r²SCAN+rVV10 run on Bi2PdSr [Immm, #71] finished: mean atomic volume = 28.4 Å³ per atom
r²SCAN+rVV10 run on alpha-Ti [P63/mmc], (20-21) surface finished: surface energy σ = 2.42 J/m^2; vs measured: Ti (P63/mmc): mean surface energy = 1.7 J/m²
the study of a defect (r²SCAN+rVV10, against HSE06's band edges) run on Mg4Se3S [R3m, #160], Al interstitial (Al(i)) finished: defect formation energy (DFE) with EF at the center of the band gap, under defect-favoring growth conditions = 2.47 eV, interstitial E_f at EF = Eg/2 (elemental chemical potential) = 2.47 eV
r2SCAN run on L12 CdPt3 finished: mean atomic volume = 16.1 Å³ per atom
G0W0 with spin-orbit coupling run on WLaN3 [C2/c, #15] finished: theoretical Eg = 3.57 eV; vs measured: WLaN3 (R3c): band gap = 1.2 eV (powder)
HSE06 run on AlZn2AgSe4 [I-42m, #121] finished: theoretical smallest direct band-gap energy Eg,dir = 2.16 eV, theoretical band-gap energy (incl. SOC) = 2.08 eV, ρ = 5.04 g/cm^3, formation energy ΔEcp relative to the most competing phases = 9 meV atom⁻¹
r2SCAN run on ZnRbP [P6_3/mmc, #194] finished: ρ = 3.85 g/cm^3, formation energy ΔEcp relative to the most competing phases = -91 meV atom⁻¹, cohesive energy = 2.42 eV atom⁻¹
revTPSS run on MnP-type NiSi [Pnma] finished: magnetization M = 0.00 μB per atom
r2SCAN run on HeV8C8 [Imm2, #44], treated as non-magnetic finished: mean atomic volume = 9.0 Å³ per atom
HSE06 run on In8CdBi8Sr7Ba8O48 [P1, #1] finished: mean atomic volume = 14.5 Å³ per atom
r2SCAN run on Na3PtIn3O8 [C2/m] finished: formation energy from the elements = -1.60 eV atom⁻¹
r2SCAN run on CrAg3La2Ca3F18 [P1, #1] finished: theoretical smallest direct band-gap energy Eg,dir = 2.88 eV